DFT results

trigonal Pd2Ga2Al (space group P-3m1, No. 164) was studied in PET-OMat-S (machine-learned potential), where its average volume per atom equals 16.7 Å3/atom.
Within PET-MAD-S 1.6 (machine-learned potential), Cd2SnGeAs4 (space group I-4) is found to have an average volume per atom of 26.8 Å3/atom.
orthorhombic TaPt (space group Pmma, No. 51) was studied in r²SCAN (remark: doubtful: the average over energy may be far from the value at the Fermi level itself, and can even change the other way), where its DOS near EF (about ±0.2 eV) equals 0.772 states/eV per atom.
Ti2HfMo2 (space group R-3m) (on the lattice of Ti2TaMo2) was studied in GGA-PBEsol, where its phonon-limited basal-plane resistivity at room temperature equals 59.42 micro-ohm cm, its phonon-limited resistivity along the c axis at room temperature equals 30.28 micro-ohm cm, its λep equals 0.858 and its conduction-electron mean free path at room temperature equals 2.146 nm.
Ir4Sb4TeSe3 (space group R3) was studied in r²SCAN, where its average volume per atom equals 20.7 Å3/atom.
orthorhombic AuCu2Zn (space group Pmmm, No. 47) was studied in GGA-PBEsol, where its longitudinal wave velocity of the polycrystalline aggregate equals 4.109 km/s, its isotropic aggregate VS equals 1.782 km/s and its θD^el equals 252.8 K.
Within GGA-PBEsol, monoclinic Na2Li2TiO4 (space group C2/m, No. 12) (remark: without LO-TO splitting) is found to have a top zone-centre optical mode of 641 1/cm.
rhombohedral Ni3Zn3Al (space group R-3m, No. 166) was studied in HISS (remark: without LO-TO splitting), where its top zone-centre optical mode equals 327 1/cm.
rhombohedral Na2AgRhCl6 (space group R3, No. 146) was studied in mBEEF (remark: doubtful: it includes the strain energy of another functional's geometry), where its ΔHf equals -1.30 eV per atom.
hexagonal IrCu3 (space group P-6m2, No. 187) was studied in vdW-DF-C09, where its average volume per atom equals 12.4 Å3/atom.
Within SCAN+rVV10, cubic YPdCu2 (space group Fm-3m, No. 225) (remark: doubtful: the cell and its end members may not have kept one structure) is found to have an energy relative to the composition-weighted average of PdCu and YCu in their Pm-3m forms of -120.2 meV per atom.
tetragonal Li2ZnPbO4 (space group I-42m, No. 121) was studied in HSE, where its calculated Eg (direct) equals 2.388 eV.
Within SevenNet-l3i5 (machine-learned potential), tetragonal Y2ScInO (space group P4/mmm, No. 123) is found to have a Voigt–Reuss–Hill shear modulus of 35.83 GPa, an aggregate Young's modulus Y (VRH) of 96.01 GPa, an elastic constant C11 of 136.0 GPa, an elastic constant C12 of 62.52 GPa, an elastic constant C13 of 88.96 GPa and an elastic constant C33 of 161.4 GPa.
Within SevenNet-0+D3(BJ) (machine-learned potential), beta-TaNO (space group P21/c) is found to have an average volume per atom of 10.7 Å3/atom. Experimentally, it has a volume of 10.66 Å³/atom (diffraction).
tetragonal Ga2S2Se (space group I4_1md, No. 109) was studied in HSE, where its calculated energy band gap equals 3.44 eV.
rhombohedral CsKRbBiF6 (space group R3, No. 146) was studied in r²SCAN, where its calculated energy band gap equals 5.40 eV.
moganite (silica) (space group C2/c, No. 15) was studied in GGA-PBEsol, where its ΔHf equals -2.85 eV per atom. Experiment gives SiO2 (phase not stated) a formation enthalpy of -910.7 kJ/mol (298 K).
rhombohedral Au2CuSn (space group R3m, No. 160) was studied in GGA-PBEsol, where its average volume per atom equals 18.5 Å3/atom.
trigonal CsTiO6I (space group P312, No. 149) was studied in GW (G₀W₀@PBE), where its calculated energy band gap equals 4.15 eV.
Within HSE, trigonal RbLiTiF6 (space group P312, No. 149) is found to have a calculated energy band gap of 7.28 eV.
Within HSE, CuBS2 (space group P21) is found to have a calculated Eg (direct) of 1.862 eV. Experiment gives CuBS2 (I-42d) a band gap of 3.61 eV (powder, UV-Vis diffuse reflectance).
Within LDA, GaAlB2N4 (space group Pm) is found to have a direction-averaged hole mass mh (harmonic mean) of 0.780 m_e.
trigonal Ga3NAs2 (space group P3m1, No. 156) (at 3 gigapascals) was studied in GGA-PBEsol (remark: doubtful), where its phonon-limited basal-plane resistivity at room temperature equals 62.31 micro-ohm cm, its phonon-limited resistivity along the c axis at room temperature equals 148.9 micro-ohm cm, its λep equals 0.189 and its conduction-electron mean free path at room temperature equals 11.20 nm.
rhombohedral antimony was studied in PBEsol+SOC (remark: doubtful: the k-mesh, or the interpolation on it, may be too coarse), where its DOS near EF (about ±0.2 eV) equals 0.069 states/eV per atom.
trigonal ScInW2O8 (space group P-3m1, No. 164) (at 8 gigapascals) was studied in r²SCAN (remark: without LO-TO splitting), where its top zone-centre optical mode equals 1063 1/cm.
Within SevenNet-l3i5+D3(BJ) (machine-learned potential), orthorhombic Ba2PbF6 (space group Immm, No. 71) ((010) biaxial strain, ε∥ = +1.6%, ε⊥ = 0) is found to have a strain-induced change in total energy of 4.202 meV per atom and an avg. in-plane stress (+ = tension) of 2.096 GPa.
Within PET-OMAD-S (machine-learned potential), Sr2CaMgZn2N4 (space group Amm2) (remark: doubtful: the cell and its end members may not have kept one structure) is found to have an energy relative to the composition-weighted average of SrCaZnN2 and SrMgZnN2 in their I4mm forms of 3.261 meV per atom.
tetragonal MgY2SiO6 (space group I4/m, No. 87) was studied in DSH, where its calculated energy band gap equals 6.54 eV.
Within rev-vdW-DF2, tetragonal PdNiGe (space group P4/nmm, No. 129) is found to have an average volume per atom of 13.9 Å3/atom.
Within RS-DDH, powellite (calcium molybdate) is found to have a calculated Eg (direct) of 5.796 eV. In experiments on it, the band gap is 4.76 eV (single crystal, optical absorption edge).
Within HSE, tetragonal sodium zinc arsenate (NaZnAsO4) (space group I-4, No. 82) (+1% uniaxial strain parallel to [100]) is found to have a calculated energy band gap of 4.96 eV.
Within r²SCAN, tetragonal CsRbOsO4 (space group I-4, No. 82) is found to have an effective mass of electrons of 3.29 m_e.